Simulation summary

formula & symmetry & case & method & remark & result & measured \\
\hline
cubic Y2CaO4 & Fd-3m, no. 227 & - & r2SCAN+rVV10 & - & electrons' distance to the next band at their edge 0.00 eV; holes' least distance to the next band, among the states near their edge 0.00 eV; hole mass in the lightest direction 1.98 mₑ; hole mass in the heaviest direction 1.98 mₑ; distance from the holes' edge to the other spin's 0.00 eV; holes' distance to the next band at their edge 0.00 eV & - \\
hexagonal PbZr2C & P63/mmc, no. 194 & (10-12)-oriented surface & DFT (PBEsol) & - & work function 3.36 eV & - \\
Bi15Sc16NbO48 & P1 & - & r2SCAN meta-GGA & the magnetic order is undecided & net magnetic moment 0.03 μB per atom & - \\
KAg2SbS4 & I-42m & - & the study of doping limits (r2SCAN, against HSE06's band edges) & - & n-type doping limit below the conduction-band bottom 0.53 eV & - \\
monoclinic Fe6BP & C2, no. 5 & - & r2SCAN meta-GGA & - & largest atomic moment 2.71 μB; magnetisation 1.98 T; size of the spin polarisation at Fermi level 46 %; lead of parallel spins over the best other order 62 meV per magnetic atom & - \\
orthorhombic InZnAgTe3 & C2221, no. 20 & - & NEVPT2 & - & energy of Co²⁺'s ⁴T1(F) band 0.685 eV; energy of Co²⁺'s ⁴T1(P) band 2.26 eV & - \\
rhombohedral Mn2La3Sb3O14 & R-3m, no. 166 & (01-12)-oriented surface & r2SCAN meta-GGA & - & surface energy 1.15 J/m² & - \\
NdNiRu & Imma & (013) surface & r2SCAN meta-GGA & - & work function 3.44 eV & - \\
orthorhombic Sc2BaTe4 & Pnma, no. 62 & - & HSE06 hybrid DFT & - & calculated least direct gap 1.04 eV; calculated band gap with spin-orbit coupling 0.78 eV & - \\
Sc6Mg5Sn & Cmmm & - & r2SCAN meta-GGA & - & net magnetic moment 0.00 μB per atom & - \\
tetragonal NbSiAs & P4/nmm, no. 129 & - & r2SCAN meta-GGA & - & bulk modulus 160 GPa & - \\
tetragonal ZnIr2Ta & I4/mmm, no. 139 & - & r2SCAN meta-GGA & - & bulk modulus 275 GPa & - \\
orthorhombic ordered Zr0.25Ti0.75N & Cmmm, no. 65 & (201)-oriented surface & the study of adsorption in HSE06 (starting from r2SCAN's structures) & - & adsorption energy of H by HSE06 -0.17 eV; adsorption energy of Cl by HSE06 -2.22 eV; adsorption energy of H less that of Cl by HSE06 2.05 eV & - \\
tetragonal Ga3VTi4 & I4/mmm, no. 139 & (114)-oriented surface & r2SCAN meta-GGA & - & work function 4.53 eV & - \\
tetragonal PbBe15Ge16P32 & P-4, no. 81 & - & HSE06 hybrid DFT & - & net magnetic moment 0.00 μB per atom & - \\
monoclinic N2SeS2O2 & C2/c, no. 15 & (401)-oriented surface & r2SCAN+rVV10 & - & surface energy 0.16 J/m² & - \\
monoclinic ordered Y2Se2.5S0.5 & C2/m, no. 12 & - & r2SCAN+rVV10 & - & volume 27.8 Å³ per atom & - \\
tetragonal HgGeSb2 & I-42d, no. 122 & - & HSE06+D3 & - & volume 29.9 Å³ per atom & - \\
Nb3Se4 & P63/m & - & r2SCAN meta-GGA & - & volume 22.0 Å³ per atom & volume = 21.48 Å³/atom (diffraction) \\
tetragonal AlTi2Sb3 & P-4m2, no. 115 & (110)-oriented surface, slab: large & RPBE & - & adsorption energy of Cl by RPBE -1.56 eV & - \\
orthorhombic MoSc2 & Cmme, no. 67 & - & r2SCAN meta-GGA & - & density 4.84 g/cm³; energy above competing phases 189 meV/atom; cohesive energy 4.36 eV/atom; states at Fermi level 1.11 per eV per atom & - \\
hexagonal Co3Zn2O8 & P63mc, no. 186 & - & r2SCAN+U & - & bulk modulus 179 GPa & - \\
cubic Ga16Co7Hf6 & Fm-3m, no. 225 & - & r2SCAN meta-GGA & - & net magnetic moment 0.15 μB per atom & - \\
rhombohedral thallium bismuth sulfide & R-3m, no. 166 & - & derived from a search for surface states (r2SCAN) & a narrow gap among heavy atoms, without spin-orbit coupling & share of the crystal's semilocal gap that the face keeps 100 % & - \\
monoclinic Nb2ZrZnO8 & P2, no. 3 & - & r2SCAN meta-GGA & - & density 5.59 g/cm³; energy above competing phases 17 meV/atom; cohesive energy 6.47 eV/atom & - \\
trigonal ZrGd2N3 & P-3m1, no. 164 & - & r2SCAN meta-GGA & the magnetic order is undecided & largest atomic moment 6.91 μB; magnetisation 0.00 T; size of the spin polarisation at Fermi level 0.00 %; lead of parallel spins over the best other order -1 meV per magnetic atom & - \\
YMg4Ga2 & Cmmm & - & r2SCAN meta-GGA & - & net magnetic moment 0.00 μB per atom & - \\
stibioclaudetite (SbAsO3) & - & - & r2SCAN+D4 & - & shear modulus 18 GPa; Young's modulus 42 GPa & - \\
rhombohedral Dy3Se2 & R-3m, no. 166 & (01-15)-oriented surface & r2SCAN+rVV10 & - & surface energy 0.81 J/m² & - \\
B1 niobium monocarbide & - & - & r2SCAN meta-GGA & - & phonon-limited resistivity at 300 K along the best direction in r2SCAN 23.32 μΩ cm; ratio of the highest to the lowest resistivity by direction in r2SCAN 1.00; phonon-limited resistivity at 77 K by Ziman's formula in r2SCAN 3.00 μΩ cm; rise of the phonon-limited resistivity with temperature at 300 K in r2SCAN 0.400 % per K; Drude lifetime of the electrons at 300 K in r2SCAN 3.6 fs; plasma energy in r2SCAN 7.66 eV & - \\
monoclinic ScBiTe3 & P2/m, no. 10 & - & rev-vdW-DF2 & - & net magnetic moment 0.00 μB per atom & - \\
orthorhombic Ta3LiO8 & Cmmm, no. 65 & - & r2SCAN meta-GGA & - & hole self-trapping energy 0.40 eV; depth of the self-trapped hole's level 1.54 eV; depth of the level of a hole self-trapped on O 1.54 eV & - \\